DFT results

crystal & space group & system & theory & remark & result & observed \\
\hline
MnGa2Al6 & P-62m & - & r2SCAN+rVV10 & - & E_f -0.03 eV/atom & - \\
AlAuSc & P-62c, no. 190 & (10-10) biaxial strain, ε = -0.8% & HSE06 & - & V/N 18.3 Å³ per atom & - \\
Y2Ba2O5 & P2_1/c, no. 14 & - & r2SCAN & doubtful: the cell's symmetry or starting geometry may have kept it from a lower structure & 50th-percentile optical transition energy 8.400 eV & - \\
Ru3WNb2Ti2 & I4mm, no. 107 & - & LDA & - & DOS within ~0.4 eV of E_F 0.644 states/eV per atom & - \\
MoTaHf2S8 & P3m1, no. 156 & - & HSE06 & - & computed electronic band gap 0.00 eV & - \\
CrLiCs2H6 & P-3m1, no. 164 & (10-11)-layered antiferromagnetic order & SOGGA & - & computed electronic band gap 2.31 eV & - \\
AgAs2BiSe6 & - & sheet & AM05 & doubtful & electron affinity χ 5.04 eV & - \\
AlSc4AgSe8 & P-42m, no. 111 & +2.4% axial strain along [100] at fixed cross-section & LDA & doubtful & CBM effective mass 1.73 m_0 & - \\
Ru2CeSb2 & I4/mmm, no. 139 & - & PET-OMat-S (machine-learned potential) & - & elastic stiffness constant C44 39.45 GPa; Poisson's ratio (Hill) 0.309; polycrystalline longitudinal elastic wave velocity v_l 4.202 km/s; S-wave velocity of the polycrystalline material 2.207 km/s; θ_D from elastic constants 263.1 K & - \\
BiSr2I & R-3m, no. 166 & - & r2SCAN & - & compression modulus 22 GPa & - \\
Zr2NiSbP & P63/mmc & on the lattice of Zr2NiAsP & BLYP & doubtful & DOS within ~0.2 eV of E_F 0.385 states/eV per atom & - \\
ordered BaSe0.8Te0.2 & I4/m, no. 87 & - & TASK & - & hole conductivity effective mass (directional harmonic mean) 0.579 m_0 & - \\
FeB-type MnB & Pnma & spins up-up-down-down & PBEsol & - & lattice constant a 5.522 angstrom; lattice constant b 2.866 angstrom; c 4.043 angstrom; crystal density 6.826 g/cm³; mean nearest-neighbour (NN) spacing 1.940 angstrom & MnB (Pnma): a = 5.56, b = 2.977, c = 4.145 Å (diffraction, on the paper's own axes), density 6.12 g/cm³ (288 K) \\
KSbI4 & C2/m, no. 12 & - & HSE06+D3(BJ) & doubtful & CBM effective mass 0.59 m_0 & - \\
ZrMoV2N4 & P-6m2, no. 187 & - & PBEsol & without LO-TO splitting & highest-frequency Γ mode without LO–TO splitting 608 cm⁻¹ & - \\
CsHgInCl6 & P312 & - & HSE06 & - & computed electronic band gap 4.17 eV & - \\